Calculated properties

DFT (r2SCAN) predicts that LaPdGa (space group C2/m, no. 12) has a density of 7.897 g/cm³, a mean distance to the nearest neighbour of 2.710 Å, a lattice constant a of 10.13 Å, a lattice constant b of 4.559 Å, a lattice constant c of 7.424 Å and a β of the conventional cell of 129.4 °.

DFT (r2SCAN) gives TiSnS₄ (space group I-4, no. 82) a density of 3.018 g/cm³, a mean distance to the nearest neighbour of 2.296 Å, a lattice constant a of 5.654 Å, a lattice constant c of 10.15 Å and a mean distance from the Ti site to its 4 nearest neighbours of 2.273 Å.

HSE06+D3 gives CO₂ (space group R-3m, no. 166) a density of 1.578 g/cm³, a mean distance to the nearest neighbour of 1.163 Å, a shortest distance from C to its first shell of neighbours of 1.163 Å and a longest distance from C to its first shell of neighbours of 1.163 Å. Measurements on CO2 (cubic, Pa-3) find a density of 1.56 g/cm³ (194 K).

DFT (r2SCAN) predicts that Y₂AlSi₂ (space group Immm, no. 71) has a density of 4.255 g/cm³, a mean distance to the nearest neighbour of 2.686 Å, a lattice constant a of 4.077 Å, a lattice constant b of 5.710 Å and a lattice constant c of 8.750 Å. Experimentally, it has a = 4.05, b = 5.748, c = 8.663 Å (single crystal, single-crystal X-ray diffraction, on the paper's own axes).

DFT (r2SCAN) predicts that ordered RhCd₀.₅Hg₁.₅ (space group Cmmm, no. 65) has a density of 14.16 g/cm³, a mean distance to the nearest neighbour of 2.840 Å, a lattice constant a of 4.223 Å, a lattice constant b of 12.87 Å, a lattice constant c of 3.968 Å and a mean distance from the Hg site to its 12 nearest neighbours of 2.947 Å.

DFT (r2SCAN) gives Y₃In (space group P4/mmm, no. 123) a density of 5.225 g/cm³, a mean distance to the nearest neighbour of 3.357 Å, a lattice constant a of 3.606 Å, a lattice constant c of 9.322 Å and a mean distance from the In site to its 8 nearest neighbours of 3.273 Å.

DFT (r2SCAN) gives Sr₃La₄O₉ (space group R32, no. 155) a density of 5.358 g/cm³, a mean distance to the nearest neighbour of 2.363 Å, a lattice constant a of 6.212 Å, a lattice constant c of 26.78 Å and a mean distance from the Sr site to its first shell of neighbours of 2.598 Å.

DFT (r2SCAN) predicts that ZnVGe (space group P4/nmm, no. 129) has a density of 7.019 g/cm³, a mean distance to the nearest neighbour of 2.540 Å, a lattice constant a of 3.757 Å, a lattice constant c of 6.334 Å and a mean distance from the Zn site to its 9 nearest neighbours of 2.687 Å.

DFT (r2SCAN) predicts that zinc blende GaN (-2% isotropic strain within the (110) plane) has a density of 6.254 g/cm³, a mean distance to the nearest neighbour of 1.926 Å, a shortest distance from Ga to its first shell of neighbours of 1.926 Å, a longest distance from Ga to its first shell of neighbours of 1.941 Å and a strain normal to the (110) plane of 1.191 %. In experiments on unstrained GaN (zincblende, F-43m), the density is 6.095 g/cm³.

DFT (r2SCAN) gives Sc₂SSeH₂ (space group P-3m1, no. 164) a density of 4.222 g/cm³, a mean distance to the nearest neighbour of 2.276 Å, a lattice constant a of 3.545 Å, a lattice constant c of 7.334 Å and a mean distance from the Sc site to its 3 nearest neighbours of 2.047 Å.

DFT (r2SCAN) gives SrAlSi (space group P4/nmm, no. 129) a density of 3.283 g/cm³, a mean distance to the nearest neighbour of 2.805 Å, a lattice constant a of 4.273 Å, a lattice constant c of 7.907 Å and a mean distance from the Sr site to its 9 nearest neighbours of 3.367 Å.

DFT (PBEsol) gives CoCu₇ (space group Fm-3m, no. 225) (remark: not the ground state) a density of 9.354 g/cm³, a mean distance to the nearest neighbour of 2.510 Å, a lattice constant a of 7.099 Å and a mean distance from the Cu site to its 12 nearest neighbours of 2.510 Å.